Formation energy: calculated and measured

penroseite (NiSe2): calculated: optB86b-vdW -0.274 eV/atom; r2SCAN -0.326 eV/atom; HSEsol -0.548 eV/atom; PBE -0.231 eV/atom; PBE0 -0.55 eV/atom; RPBE -0.118 eV/atom; MS2 -0.336 eV/atom; LDA -0.325 eV/atom | experiment: -109 kJ/mol, or -0.376 eV per atom (formation enthalpy, give or take 0.044, at 298 K); -115.5 kJ/mol, or -0.399 eV/atom (formation enthalpy, 298.15 K, direct reaction calorimetry)
ideal β-cristobalite BeF2: calculated: r2SCAN -3.481 eV/atom; r2SCAN+rVV10 -3.485 eV/atom; HSE06 -3.412 eV/atom | experiment: -242 kcal/mol, or -3.5 eV/atom (formation enthalpy, β-cristobalite type, 298 K)
nevskite (BiSe): calculated: vdW-DF-C09 -0.354 eV/atom; r2SCAN+D4 -0.361 eV/atom; PBE -0.321 eV/atom; rev-vdW-DF2 -0.317 eV/atom; r2SCAN -0.353 eV/atom; r2SCAN+D3(BJ) -0.363 eV/atom; LDA -0.273 eV/atom; PET-OMat-S+D3(BJ) (machine-learned potential) -0.322 eV/atom | experiment: -44 kJ/mol, or -0.228 eV/atom (formation enthalpy, 298.15 K, solution calorimetry); -48.1 kJ/mol, or -0.249 eV/atom (formation enthalpy, 298.15 K, direct synthesis calorimetry); -46.1 kJ/mol, or -0.2389 eV/atom (formation enthalpy, 298.15 K)
scheelite-type PbMoO4: calculated: r2SCAN -1.974 eV/atom; vdW-DF-C09 -2.092 eV/atom; the RPA on formation and cohesion (on r2SCAN's orbitals) -1.84 eV/atom; rev-vdW-DF2 -1.947 eV/atom; LDA -2.07 eV/atom; HSE06 -1.777 eV/atom; PBEsol -1.869 eV/atom; PBE0 -1.794 eV/atom | experiment: -1051.9 kJ/mol, or -1.817 eV/atom (formation enthalpy, wulfenite, 298.15 K)
KAuBr4 (P21/c): calculated: r2SCAN+rVV10 -0.835 eV/atom | experiment: -486.1 kJ/mol, or -0.8397 eV/atom (formation enthalpy, isoperibol solution calorimetry)
Mo8O23 (P2/c): calculated: r2SCAN+U -1.919 eV/atom | experiment: -5823.8 kJ/mol, or -1.9471 eV/atom (formation enthalpy, 298 K)
PdCl2 (Pnnm): calculated: PBEsol -0.491 eV/atom; r2SCAN -0.632 eV/atom | experiment: -189.9 kJ/mol, or -0.6561 eV/atom (formation enthalpy, 298 K)
NiS (R3m): calculated: r2SCAN -0.342 eV/atom | experiment: -82 kJ/mol, or -0.425 eV/atom (formation enthalpy, millerite, 298.15 K); -84.9 kJ/mol, or -0.44 eV/atom (formation enthalpy, millerite, 298 K)